DFT results

crystal & space group & case & method & magnetic moment per atom [Bohr magnetons per atom] & lab value \\
\hline
tetragonal UNiP2 (uranium nickel phosphide) & P4/nmm & - & BEEF-vdW & 0.37 & - \\
full-Heusler MnFe2Si & - & +2% biaxial (001) strain at constant perpendicular cell length & r²SCAN & 1.74 & unstrained MnFe2Si (Fm-3m): saturation moment per atom = 0.575 μB (saturation magnetization) \\
trigonal Hf4VSSe9 & P3m1 & - & HSE06+D3(BJ) & 0.08 & - \\
rhombohedral NaRhF6 (sodium rhodium fluoride) & R-3 & +1% biaxial (0001) strain at constant perpendicular cell length & r²SCAN & 0.25 & - \\